Relaxed structures from a DFT study of Zr on La's site in LaAlO3 (R-3c)

They can include metastable forms and reference structures, such as a clean host or a free molecule. Learned potentials proposed many of the starting structures, and made any amorphous part.

A periodic cell (Al40La39O120Zr, charge +1), relaxed in r2SCAN:
200
Lattice="-2.6844 -4.6495 13.1107 8.0532 7.7492 8.7405 -13.4219 1.5498 4.3702" pbc="T T T"
O 1.525 2.376 3.049
O -1.071 1.948 3.331
O -2.474 -0.105 3.413
Zr -0.23 -0.133 3.384
Al -2.686 1.538 4.373
Al -8.088 1.565 4.36
O 1.048 0.779 5.091
O -9.615 0.875 5.321
O -4.181 0.875 5.344
O -2.694 3.176 5.309
La -0.017 3.08 5.435
O 2.542 3.109 5.417
La -5.386 3.116 5.452
O -6.88 0.776 5.608
O -1.528 0.803 5.666
O -12.42 0.928 5.954
Al -5.4 0.005 6.547
Al -0.038 0.014 6.516
Al -10.782 0.037 6.59
Al 2.657 4.652 6.553
O -3.928 -0.77 7.494
O -6.596 3.873 7.475
O -1.24 3.87 7.48
O 4.122 3.867 7.498
La -8.07 1.567 7.644
La 5.35 6.219 7.643
O -6.607 -0.876 7.722
O -1.218 -0.882 7.716
O -10.557 1.506 7.719
O -5.34 1.5 7.708
O 0.103 1.517 7.65
La -2.723 1.553 7.658
O -3.917 3.764 7.691
O 1.444 3.83 7.749
O 2.748 6.164 7.718
O -9.264 3.823 7.767
Al -2.706 -1.551 8.739
Al -10.773 3.091 8.691
Al -5.392 3.107 8.725
Al -0.013 3.111 8.72
O -13.582 0.162 9.587
O -4.174 -2.235 9.736
O -8.13 0.07 9.74
O -2.752 0.051 9.748
O -6.866 2.436 9.741
O -1.475 2.398 9.711
O -5.433 4.719 9.731
O 1.207 7.06 9.737
La -10.73 0.021 9.803
La -5.392 0 9.82
La -0.013 0.018 9.817
La -2.7 4.644 9.813
La -8.074 4.662 9.824
O -0.086 4.698 9.769
La 2.666 4.666 9.821
O 5.325 4.722 9.762
O 6.53 7.149 9.759
O -6.853 -2.302 9.983
O -1.49 -2.336 9.991
O -9.591 2.346 10.016
O -4.165 2.342 9.975
O 1.204 2.34 9.97
O -1.472 6.986 9.961
O 3.885 7.011 10.028
Al -8.083 1.559 10.919
Al -2.699 1.554 10.916
Al 2.658 1.556 10.919
Al -5.381 6.205 10.93
Al -0.018 6.204 10.913
Al 5.352 6.21 10.909
O -11.979 0.774 11.772
O -1.233 0.778 11.84
O -3.928 5.398 11.84
O -6.609 0.774 11.852
O 1.452 5.426 11.857
La -8.079 -1.545 12.01
La -2.702 -1.526 12.008
La -10.731 3.135 12.043
La -5.393 3.103 12.009
La -0.023 3.113 12.01
La -2.684 7.735 11.972
La 2.621 7.762 12.019
O -10.711 -1.599 12.098
O -5.324 -1.593 12.085
O -9.288 0.68 12.099
O -3.92 0.693 12.109
O 1.444 0.681 12.083
O -8.025 3.053 12.089
O -2.632 3.058 12.075
O 2.712 3.056 12.086
O -6.609 5.334 12.086
O 4.173 5.334 12.109
O -1.248 5.369 12.107
O 0.04 7.716 12.069
O -5.295 7.688 12.186
Al -10.76 0.011 13.09
Al -5.391 0.006 13.109
Al -0.025 0.017 13.101
Al -8.063 4.662 13.105
Al -2.715 4.667 13.098
Al 2.666 4.655 13.108
Al -2.719 -4.613 13.155
O -2.747 -2.95 14.01
O -8.139 -3.038 14.127
O -6.864 -0.675 14.103
O -12.239 -0.647 14.096
O -1.499 -0.609 14.121
O -10.814 1.618 14.099
O -5.448 1.609 14.124
O -0.061 1.637 14.098
O -9.53 3.985 14.126
O -4.165 3.966 14.108
O 1.2 3.987 14.122
O -2.85 6.319 14.107
O 2.62 6.261 14.119
La -5.37 -3.071 14.169
La 2.657 1.55 14.199
La -8.073 1.551 14.183
La -2.703 1.567 14.194
La -5.379 6.201 14.189
La -0.021 6.208 14.193
La 5.306 6.18 14.236
O -6.85 3.893 14.345
O -9.546 -0.756 14.359
O -4.196 -0.775 14.405
O -1.488 3.934 14.354
O 3.88 3.885 14.353
Al -2.677 -1.576 15.275
Al -13.437 -1.547 15.303
Al -8.064 -1.545 15.285
Al -5.393 3.116 15.282
Al -0.025 3.107 15.286
O -6.544 -2.363 16.199
O -11.947 -2.303 16.202
O -9.297 2.321 16.224
O -3.945 2.32 16.234
O 1.433 2.311 16.23
O -1.231 6.944 16.194
O -6.492 7.111 16.178
La -10.766 0.005 16.383
La -0.025 -0.005 16.383
La -5.405 0.06 16.383
O -1.267 2.207 16.431
La -8.097 4.619 16.385
O -5.351 4.63 16.442
La 2.645 4.643 16.392
O 5.4 4.608 16.448
La -2.698 4.662 16.388
O -14.623 -2.476 16.515
O -9.266 -2.409 16.483
O -8.004 -0.052 16.453
O -2.716 -0.107 16.5
O -13.406 -0.049 16.463
O -6.621 2.258 16.464
O 0.022 4.581 16.476
O -3.877 6.886 16.529
Al -8.077 1.553 17.476
Al -2.715 1.553 17.478
Al 2.666 1.554 17.477
Al -5.378 6.208 17.465
Al -0.022 6.204 17.47
O -10.819 -1.498 18.505
O 1.209 0.829 18.479
O -9.536 0.866 18.475
O -4.167 0.916 18.512
O -8.123 3.16 18.495
O -2.754 3.185 18.472
O 2.584 3.151 18.496
O -1.489 5.538 18.489
O -6.866 5.556 18.453
La -13.448 -1.542 18.573
La -5.384 3.115 18.566
La -0.025 3.095 18.564
O -12.218 0.804 18.724
O -6.846 0.787 18.711
O -1.474 0.808 18.717
O -4.199 5.479 18.749
Al -5.377 0.008 19.648
Al -10.754 0.011 19.665
Al -8.078 4.658 19.659
Al -2.709 4.667 19.659
Al 2.664 4.654 19.658
O 4.133 3.843 20.574
O -6.61 3.882 20.593
O -1.245 3.871 20.597
O -10.675 1.515 20.825
O -5.362 1.496 20.837
La -8.074 1.56 20.756
La -2.71 1.553 20.753
O -9.294 3.799 20.843
O -3.931 3.781 20.819
O 1.445 3.798 20.845
La -5.392 6.187 20.794
Al -5.389 3.103 21.839
Al -0.016 3.113 21.85
O -6.849 2.446 22.877
La -8.074 4.656 22.938
O -5.423 4.713 22.859
La -2.691 4.658 22.919
O -9.519 2.369 23.119

A periodic cell (Al40La39O120Zr, charge -1), relaxed in r2SCAN:
200
Lattice="-2.6844 -4.6495 13.1107 8.0532 7.7492 8.7405 -13.4219 1.5498 4.3702" pbc="T T T"
O -1.362 2.257 3.225
La -5.368 0.007 3.293
O -2.858 -0.035 3.317
O 1.415 2.523 3.335
Al -2.652 1.533 4.368
Al -8.053 1.553 4.385
O -6.738 0.667 5.434
La -0.011 3.02 5.41
O -2.542 3.131 5.442
O 2.903 3.125 5.432
La -2.655 -1.509 5.46
O -1.421 0.725 5.522
O -4.067 0.906 5.521
La -5.342 3.093 5.465
O -9.411 0.945 5.571
O 1.371 0.974 5.645
Al 0.002 0.01 6.507
Al -10.675 -0.007 6.556
Al -5.361 -0.003 6.563
Al -2.682 4.644 6.566
Al 2.673 4.637 6.558
Zr -13.312 0.981 7.306
O -1.297 -0.96 7.566
O -6.677 -0.915 7.595
La -2.676 1.551 7.641
O -9.371 3.677 7.569
O -4 3.738 7.602
O 1.363 3.715 7.579
La 5.349 6.192 7.645
O -3.989 -0.671 7.693
O -9.364 -0.635 7.721
O -11.082 1.511 7.675
O -5.542 1.533 7.683
O -0.18 1.499 7.729
La -8.022 1.561 7.667
O -6.683 3.981 7.7
O -1.317 3.963 7.69
O 4.042 3.972 7.693
O 2.494 6.167 7.696
Al -2.679 -1.554 8.744
Al -10.79 3.081 8.738
Al -0.003 3.095 8.743
Al -8.051 -1.546 8.757
Al -5.362 3.103 8.757
O -13.253 0.1 9.668
O -1.367 -2.43 9.8
La -10.753 0.02 9.84
O -7.843 0.008 9.83
La -5.354 0.004 9.846
O -2.484 0.023 9.803
La 0.011 -0.001 9.82
O -9.424 2.185 9.764
O -4.06 2.219 9.812
O 1.311 2.235 9.818
La -8.061 4.645 9.839
La 2.687 4.642 9.836
O -5.181 4.668 9.827
La -2.679 4.65 9.847
O 0.183 4.68 9.799
O -1.371 6.877 9.813
O 4.006 6.887 9.801
O -4.053 -2.172 9.918
O -6.741 2.467 9.903
O -1.374 2.484 9.919
O 1.316 7.125 9.919
O 6.712 7.096 9.934
Al -5.371 -3.098 10.941
Al -8.052 1.545 10.932
Al 2.681 1.546 10.934
Al -2.684 1.556 10.933
Al -5.374 6.204 10.936
Al 0.002 6.198 10.936
Al 5.336 6.19 10.932
La -8.057 -1.554 12.029
O -5.574 -1.563 12.046
O -0.18 -1.565 12.043
La -2.682 -1.537 12.031
O -9.366 0.63 11.96
O -3.992 0.622 11.954
O 1.374 0.632 11.967
O -12.064 0.819 12.031
La -10.749 3.098 12.023
O -8.239 3.082 12.044
La -5.372 3.118 12.041
La -0.003 3.094 12.026
O -6.701 5.298 11.955
O -1.312 5.27 11.957
O 4.044 5.285 11.96
La -2.69 7.741 12.021
O -5.562 7.762 12.023
O -4.008 -3.751 12.091
La -13.418 -1.553 12.052
O -10.903 -1.59 12.076
O -6.678 0.896 12.075
O -1.309 0.887 12.063
O -2.879 3.083 12.06
O 2.51 3.074 12.061
O -3.99 5.545 12.07
O 1.368 5.52 12.066
O -0.196 7.72 12.074
Al -2.689 -4.633 13.088
Al -10.737 -0.007 13.116
Al -5.369 -0.002 13.119
Al 0 -0.007 13.116
Al 2.691 4.647 13.122
Al -8.063 4.651 13.117
Al -2.683 4.651 13.128
O -4.044 -0.895 14.149
La -10.73 -3.105 14.212
O -7.869 -3.07 14.167
O -2.505 -3.137 14.24
O -9.421 -0.868 14.181
O -1.383 -0.659 14.249
La -8.051 1.55 14.214
La -2.681 1.537 14.218
La 2.684 1.549 14.213
O -10.578 1.571 14.17
O -5.174 1.572 14.182
O 0.18 1.558 14.196
O -6.747 3.774 14.186
O -1.363 3.762 14.166
O 4.003 3.768 14.172
O -7.927 6.223 14.178
La -5.392 6.227 14.226
O -2.456 6.224 14.196
La 0.031 6.189 14.206
O 2.861 6.213 14.188
O -4.037 8.43 14.171
La -5.334 -3.101 14.258
O -12.104 -0.641 14.28
O -6.736 -0.622 14.289
O -9.425 4.007 14.28
O -4.036 4.018 14.306
O 1.319 4.008 14.278
Al -8.053 -1.554 15.303
Al -2.686 -1.596 15.326
Al -13.421 -1.547 15.312
Al -5.367 3.096 15.313
Al -0.001 3.101 15.306
O -14.745 -2.453 16.331
O -9.378 -2.482 16.314
O -6.687 2.17 16.323
O -1.315 2.2 16.339
O -4.014 6.853 16.32
O -12.059 -2.229 16.443
O -6.702 -2.249 16.432
La -10.746 -0.008 16.403
O -8.24 -0.035 16.443
La -5.36 -0.024 16.399
O -2.865 -0.001 16.401
La -0.015 -0.006 16.399
O -9.367 2.417 16.429
O -4.001 2.426 16.446
O 1.374 2.447 16.444
La -8.066 4.64 16.396
La -2.691 4.633 16.393
O -0.193 4.648 16.411
O 5.172 4.614 16.443
La 2.689 4.65 16.4
O -6.7 7.046 16.434
O -5.551 4.604 16.475
Al -8.052 1.547 17.49
Al -2.687 1.542 17.491
Al 2.683 1.548 17.488
Al -5.38 6.164 17.522
O -10.526 -1.521 18.54
O -12.111 0.66 18.542
O -1.374 0.667 18.541
O -7.863 3.134 18.539
O 1.315 5.3 18.531
La -13.448 -1.546 18.607
O -6.744 0.687 18.558
O -4.058 0.916 18.649
La -5.364 3.082 18.588
O -2.514 3.124 18.553
La -0.005 3.102 18.582
O 2.891 3.118 18.558
O -4.052 5.355 18.563
O -9.428 0.938 18.659
O 1.312 0.936 18.66
O -6.729 5.594 18.683
O -1.369 5.567 18.65
Al -10.741 -0.008 19.672
Al -8.053 4.654 19.675
Al -2.681 4.65 19.68
O -9.37 3.715 20.689
O -4 3.727 20.701
O 1.364 3.717 20.683
O -10.943 1.518 20.801
La -8.054 1.543 20.769
O -5.54 1.524 20.804
La -2.689 1.528 20.756
O -6.685 3.97 20.807
O -1.311 3.966 20.8
Al -5.367 3.095 21.861
Al 0.002 3.103 21.86
O -9.425 2.212 22.9
La -8.046 4.649 22.945
O -5.191 4.671 22.925
O -6.74 2.466 23.016

A periodic cell (Al40La39O120Zr, charge -1), relaxed in r2SCAN:
200
Lattice="-2.6844 -4.6495 13.1107 8.0532 7.7492 8.7405 -13.4219 1.5498 4.3702" pbc="T T T"
Al 0 -0.005 0.046
O -1.326 2.228 3.228
O -2.849 0.015 3.271
O 1.358 2.426 3.332
Zr 0.112 0.552 3.658
Al -8.054 1.558 4.37
Al -2.719 1.563 4.362
O -6.744 0.654 5.414
O -1.348 0.691 5.396
La -0.022 3.076 5.441
O 2.902 3.099 5.442
O -9.427 0.94 5.547
O -4.056 0.888 5.497
O 1.333 0.891 5.515
La -5.359 3.109 5.455
O -2.573 3.106 5.455
Al -5.359 -0.002 6.546
Al 2.685 4.648 6.544
Al -10.787 0.021 6.561
Al -0.001 -0.014 6.588
O -6.675 -0.885 7.605
O -1.311 -0.922 7.567
La -8.022 1.542 7.633
O -5.536 1.562 7.631
O -9.356 3.716 7.579
O 1.395 3.728 7.602
O -3.992 3.765 7.615
O -9.364 -0.591 7.712
O -3.991 -0.639 7.694
O -0.178 1.515 7.681
O -11.077 1.57 7.654
La -2.696 1.56 7.651
O -6.671 4.016 7.684
O -1.316 3.983 7.682
O 4.072 4.005 7.667
La 5.373 6.203 7.657
Al -8.057 -1.541 8.738
Al -2.685 -1.55 8.723
Al -10.675 3.109 8.746
Al -5.367 3.108 8.739
Al 0.001 3.097 8.736
O -13.249 0.097 9.726
O -1.377 -2.444 9.776
La -10.758 -0.003 9.806
O -7.853 -0.01 9.848
La -5.363 0.003 9.835
O -2.488 0.003 9.822
La 0.011 0.001 9.841
O -9.419 2.174 9.756
O -4.062 2.193 9.778
O 1.293 2.201 9.803
O -5.194 4.647 9.843
La -8.026 4.663 9.835
La -2.682 4.656 9.829
O 0.182 4.658 9.812
La 2.7 4.66 9.826
O -1.379 6.851 9.781
O 3.97 6.862 9.803
O 6.623 7.051 9.783
O -4.066 -2.184 9.874
O -6.745 2.452 9.863
O -1.385 2.467 9.878
O 1.292 7.119 9.872
Al -5.369 -3.094 10.924
Al -8.048 1.549 10.917
Al -2.683 1.557 10.92
Al 2.686 1.556 10.921
Al -5.365 6.209 10.927
Al -0.005 6.203 10.917
Al 5.397 6.217 10.929
O -10.898 -1.557 12.029
La -8.061 -1.549 12.013
O -5.573 -1.535 11.998
La -2.683 -1.55 11.991
O -0.17 -1.529 11.995
O -3.982 0.642 11.961
O -9.358 0.656 11.97
O 1.392 0.655 11.985
O -12.051 0.87 12.048
La -10.737 3.107 12.025
O -8.234 3.109 11.996
La -5.373 3.119 12.026
O -2.881 3.106 12.014
La -0.001 3.11 12.009
O 2.515 3.107 12.012
O -6.668 5.308 11.98
O -1.301 5.285 11.96
O 4.044 5.326 11.972
O -0.192 7.748 12.029
La 2.681 7.745 12.002
O -5.549 7.781 11.97
La -2.698 7.754 12.017
O -3.977 -3.704 12.076
O -6.668 0.923 12.062
O -1.298 0.915 12.058
O -3.98 5.574 12.056
O 1.373 5.556 12.052
Al -10.736 -0.003 13.104
Al -5.37 0.001 13.1
Al 0.004 -0.001 13.108
Al -8.055 4.655 13.104
Al -2.691 4.665 13.108
Al 2.683 4.66 13.105
O -4.003 8.346 14.042
O -4.065 -0.922 14.129
O -1.389 3.735 14.149
La 5.404 6.208 14.147
La -10.735 -3.097 14.199
O -7.877 -3.085 14.181
La -5.341 -3.139 14.208
O -9.431 -0.888 14.162
O -12.112 -0.655 14.244
O -1.385 -0.678 14.221
O -6.753 -0.628 14.245
O 0.174 1.54 14.212
O -10.577 1.554 14.19
La -8.057 1.554 14.198
O -5.173 1.555 14.191
La -2.68 1.564 14.192
La 2.689 1.56 14.195
O -6.767 3.738 14.163
O 3.989 3.758 14.157
O -9.451 3.997 14.218
O -4.08 4.027 14.239
O 1.297 4.001 14.229
O -7.917 6.191 14.195
O -2.456 6.201 14.2
La -0.004 6.211 14.198
O 2.858 6.199 14.205
O -2.519 -3.164 14.317
La -5.38 6.285 14.253
Al -13.423 -1.54 15.294
Al -8.054 -1.549 15.286
Al -2.699 -1.52 15.261
Al -5.37 3.11 15.29
Al -0.002 3.109 15.288
O -9.365 -2.458 16.327
O -2.855 0.025 16.335
O -6.663 2.178 16.336
O -3.947 6.752 16.318
O -14.742 -2.397 16.36
O -12.047 -2.196 16.432
O -6.685 -2.203 16.417
La -10.742 -0.001 16.388
O -8.237 -0.004 16.397
La -5.38 0.011 16.379
La -0.009 0.011 16.39
O -1.291 2.21 16.351
O -9.349 2.453 16.409
O -3.978 2.456 16.411
O 1.387 2.472 16.425
O -5.554 4.627 16.416
O 5.174 4.643 16.397
La -8.049 4.684 16.378
La -2.694 4.652 16.374
O -0.185 4.674 16.364
La 2.685 4.661 16.381
O -6.73 7.013 16.415
Al -5.37 6.254 17.448
Al -8.055 1.563 17.474
Al -2.687 1.552 17.467
Al 2.685 1.555 17.477
O -12.127 0.639 18.527
O -6.767 0.667 18.541
O -1.372 0.661 18.516
O 1.301 5.281 18.514
La -13.445 -1.57 18.57
O -10.534 -1.532 18.554
O -9.444 0.932 18.612
O -4.082 0.896 18.583
O 1.296 0.918 18.603
O -7.865 3.126 18.551
La -5.363 3.124 18.556
O -2.528 3.105 18.567
La -0.004 3.1 18.57
O 2.886 3.103 18.574
O -4.076 5.345 18.557
O -6.732 5.588 18.644
O -1.383 5.552 18.606
Al -10.742 0.004 19.655
Al -5.377 0.005 19.657
Al -8.052 4.662 19.663
Al -2.685 4.656 19.663
La -2.693 1.535 20.74
O -5.531 1.553 20.747
O -9.355 3.735 20.702
O 1.386 3.74 20.708
O -3.986 3.756 20.719
O -10.939 1.547 20.756
O -0.187 1.544 20.761
La -8.048 1.559 20.751
O -6.67 4 20.793
O -1.298 3.996 20.782
La -5.368 6.184 20.757
Al -5.367 3.098 21.844
Al -0.002 3.105 21.844
O -9.439 2.186 22.889
O -5.205 4.652 22.946
O -6.753 2.445 22.962
La -8.047 4.652 22.957

A periodic cell (Al40La39O120Zr, atomic moments summing to 0.8 μB), relaxed in r2SCAN:
200
Lattice="-2.6844 -4.6495 13.1107 8.0532 7.7492 8.7405 -13.4219 1.5498 4.3702" pbc="T T T"
O -2.883 0.022 3.249
O -1.297 2.184 3.241
O 1.331 2.418 3.36
Zr 0.115 0.497 3.59
Al -13.424 1.532 4.417
Al -8.054 1.555 4.373
Al -2.709 1.552 4.361
O -1.329 0.635 5.332
O -6.745 0.645 5.416
O -9.438 0.936 5.542
O -4.047 0.886 5.503
O 1.285 0.896 5.469
O -7.853 3.105 5.458
La -5.365 3.103 5.457
O -2.516 3.083 5.477
La -0.021 3.131 5.488
O 2.881 3.088 5.461
Al -5.36 -0.006 6.551
Al -0.003 -0.012 6.57
Al 2.684 4.651 6.552
O -6.675 -0.885 7.614
O -1.311 -0.905 7.573
La -8.02 1.538 7.636
O -0.198 1.55 7.626
O -11.114 1.568 7.635
O -5.539 1.566 7.626
O -9.371 3.715 7.587
O 1.393 3.733 7.61
O -3.981 3.757 7.623
O -9.364 -0.581 7.715
O -3.992 -0.632 7.703
La -2.708 1.556 7.665
O -6.673 4.02 7.688
O -1.296 4.016 7.683
O 4.073 4.018 7.675
La 5.371 6.198 7.658
Al -2.689 -1.552 8.723
Al -8.06 -1.543 8.74
Al -5.372 3.105 8.742
Al -0.004 3.101 8.741
Al -10.695 3.107 8.751
O -1.384 -2.455 9.773
La -10.754 -0.017 9.812
La -5.37 -0.003 9.837
O -2.492 -0.008 9.837
La 0.008 -0.003 9.84
O -13.226 0.058 9.763
O -9.449 2.154 9.758
O -4.074 2.178 9.784
O 1.282 2.177 9.789
O 0.185 4.646 9.832
La -8.033 4.66 9.84
La -2.688 4.657 9.836
La 2.699 4.66 9.835
O -1.392 6.836 9.787
O 3.96 6.834 9.797
O 6.616 7.044 9.781
O -4.07 -2.196 9.869
O -7.858 -0.018 9.859
O -6.763 2.446 9.853
O -1.396 2.457 9.863
O -5.196 4.636 9.852
O 1.28 7.116 9.866
Al -5.369 -3.096 10.93
Al -8.055 1.545 10.919
Al -2.687 1.554 10.926
Al 2.681 1.551 10.924
Al -5.37 6.205 10.927
Al -0.007 6.2 10.924
Al 5.394 6.213 10.929
O -10.912 -1.54 12.008
La -8.06 -1.548 12.019
O -5.573 -1.529 11.99
La -2.684 -1.55 11.985
O -0.17 -1.523 11.983
O -3.977 0.641 11.98
O -9.353 0.658 11.984
O 1.392 0.658 11.995
O -12.042 0.911 12.048
La -10.732 3.106 12.037
O -8.245 3.115 11.982
La -5.376 3.113 12.027
O -2.88 3.107 12.007
La -0.003 3.106 12.014
O 2.507 3.113 11.997
O -6.666 5.307 11.992
O -1.295 5.283 11.975
O 4.063 5.314 11.99
La -2.7 7.749 12.019
La 2.675 7.742 12.004
O -5.555 7.785 11.957
O -0.195 7.752 12.026
O -3.969 -3.69 12.091
O -6.665 0.931 12.066
O -1.297 0.919 12.066
O -3.976 5.579 12.056
O 1.383 5.566 12.056
Al -10.739 -0.001 13.104
Al -5.371 -0.006 13.106
Al 0.002 -0.007 13.11
Al -8.057 4.651 13.107
Al -2.691 4.658 13.111
Al 2.682 4.654 13.108
O -4.022 8.31 14.046
O -4.07 -0.954 14.138
La 5.394 6.2 14.144
La -10.741 -3.093 14.204
O -7.87 -3.101 14.206
La -5.349 -3.144 14.205
O -9.44 -0.908 14.159
O -12.124 -0.658 14.227
O -1.39 -0.7 14.225
O -6.758 -0.638 14.239
O -10.574 1.541 14.208
La -8.058 1.547 14.2
O -5.17 1.534 14.213
O 0.17 1.523 14.231
La -2.683 1.558 14.195
La 2.685 1.554 14.196
O -6.774 3.713 14.157
O -1.398 3.713 14.155
O 3.977 3.735 14.158
O -9.463 3.988 14.207
O -4.087 4.015 14.231
O 1.288 3.992 14.222
O -7.908 6.171 14.22
O -2.451 6.184 14.212
La -0.001 6.206 14.201
O 2.862 6.189 14.218
La -5.384 6.261 14.246
O -2.506 -3.218 14.377
Al -8.053 -1.551 15.29
Al -13.426 -1.542 15.294
Al -2.7 -1.532 15.274
Al -5.372 3.105 15.291
Al -0.004 3.103 15.293
Al -2.734 7.755 15.296
O -9.355 -2.456 16.343
O -3.948 6.753 16.324
O -14.737 -2.393 16.382
O -12.041 -2.186 16.432
O -6.668 -2.177 16.434
La -10.743 0.001 16.387
O -8.242 0.004 16.384
La -5.388 0.018 16.383
O -2.867 0.009 16.354
La -0.004 0.016 16.391
O -6.658 2.179 16.351
O -1.286 2.198 16.369
O -9.345 2.466 16.416
O -3.976 2.464 16.42
O 1.389 2.477 16.43
O -5.569 4.638 16.395
La -2.696 4.648 16.377
La -8.054 4.672 16.381
O -0.191 4.675 16.36
La 2.684 4.658 16.384
O 5.175 4.653 16.381
O -6.692 7.083 16.419
Al -5.37 6.245 17.448
Al -8.057 1.557 17.477
Al -2.69 1.553 17.476
Al 2.681 1.552 17.48
O -12.133 0.624 18.526
O -6.767 0.635 18.534
O -1.397 0.632 18.53
O -4.085 5.312 18.549
O 1.296 5.271 18.517
La -13.436 -1.573 18.563
O -9.45 0.92 18.606
O -4.082 0.89 18.587
O 1.277 0.912 18.59
O -7.864 3.106 18.571
La -5.365 3.123 18.561
O -2.522 3.093 18.587
La -0.004 3.105 18.577
O 2.881 3.089 18.596
O -1.391 5.546 18.599
O -6.75 5.58 18.62
Al -10.746 -0.001 19.657
Al -5.377 0.006 19.664
Al -8.056 4.659 19.663
Al -2.689 4.655 19.665
O -10.947 1.549 20.747
O -5.543 1.563 20.738
O -0.194 1.556 20.749
O -9.351 3.738 20.719
O 1.391 3.745 20.725
O -3.983 3.762 20.737
La -8.055 1.557 20.753
La -2.695 1.563 20.763
O -6.666 4.017 20.794
O -1.297 4.015 20.794
La -5.372 6.185 20.751
Al -5.375 3.099 21.849
Al -0.004 3.103 21.85
O -9.453 2.169 22.89
O -6.766 2.439 22.953
La -8.05 4.65 22.955
O -5.211 4.642 22.962
